C5H7NO (P21/c): calculated and measured properties

Volume
- calculated, r2SCAN+rVV10: 8.38 Å³/atom
- measured: 8.76 Å³/atom (103 K, diffraction)